DFT results

Within GGA-PBEsol, HT-TiPtGe is found to have a DOS within ~0.4 eV of E_F of 0.460 states/eV per atom, a G_VRH of 82.52 GPa, an E_Hill of 216.2 GPa, a Hill-averaged Poisson ratio of 0.310, a longitudinal acoustic velocity (polycrystalline average) of 5.122 km s⁻¹ and an aggregate shear-wave velocity V_S of 2.689 km s⁻¹.
Sc6PAs5 [No. 12] was studied in HSE06 hybrid DFT, where its DOS within ~0.4 eV of E_F equals 0.088 states/eV per atom.
LiZrCoSi [P4/nmm] was studied in r2SCAN meta-GGA, where its DOS within ~0.4 eV of E_F equals 0.324 states/eV per atom, its spin polarisation in the vicinity of the Fermi level equals -11.40 %, its highest spin moment of any atom equals 1.140 μB and its ΔE vs. F-43m order equals 209.8 meV/atom.
Within rev-vdW-DF2, Zr2Pt2Se5Te3 [No. 156] (+2.4% biaxial strain in the (0001) plane, other dimensions held) is found to have a DOS within ~0.4 eV of E_F of 0.372 states/eV per atom, an E(ε) − E(0) of 12.43 meV/atom and an average of the two in-plane principal stresses (tension taken as positive) of 3.226 GPa.
Within rMGGAC, Ba2MnNbO6 [No. 225] (spins ferromagnetic) is found to have a DOS within ~0.4 eV of E_F of 0.162 states/eV per atom, a spin polarisation in the vicinity of the Fermi level of 100 % and a highest spin moment of any atom of 3.848 μB.
In the lab, unstrained USb2 (P4/nmm) shows an ordered moment of 1.9 μB (single crystal, for U, elastic neutron scattering). Within WC, USb2 [No. 129] (+1.5% uniaxial strain along [100]) is found to have a DOS within ~0.4 eV of E_F of 2.144 states/eV per atom and a highest spin moment of any atom of 1.789 μB.
WGe2 [No. 62] was studied in r2SCAN meta-GGA, where its DOS within ~0.4 eV of E_F equals 0.123 states/eV per atom.
Within optB88-vdW, Ti5Cu6Al [No. 71] is found to have a DOS within ~0.4 eV of E_F of 0.932 states/eV per atom, a spin polarisation in the vicinity of the Fermi level of 7.20 % and a highest spin moment of any atom of 0.828 μB.